We ran r²SCAN+rVV10 on Mn5Al3 (Im-3m) and found that its net magnetic moment is 2.05 μB/atom.
When TiSnS4 (P3m1, trigonal) (-2% (0001) biaxial strain) is calculated with rVV10 (remark: without LO-TO splitting), the highest zone-center phonon frequency is 364 cm-1.
We ran PET-OMat-S (machine-learned potential) on zinc blende GaSb (F-43m, cubic) (+1% (001) biaxial strain) and found that its mean lattice thermal conductivity at 300 K is 23.71 W/(m K), its lattice thermal conductivity across the c axis at 300 K is 23.81 W/(m K), its lattice thermal conductivity along the c axis at 300 K is 23.53 W/(m K) and its mean lattice thermal conductivity at 300 K with a single isotope of each element is 24.19 W/(m K). Measurements on unstrained GaSb (F-43m) find a thermal conductivity of 40 W/(m K) (300 K). Measurements on unstrained GaSb (cubic, F-43m) find a thermal conductivity of 0.33 W/(cm K) (300 K).
When K4H2ClBr (P2/m, monoclinic) is calculated with HSE06, the calculated band gap is 4.63 eV.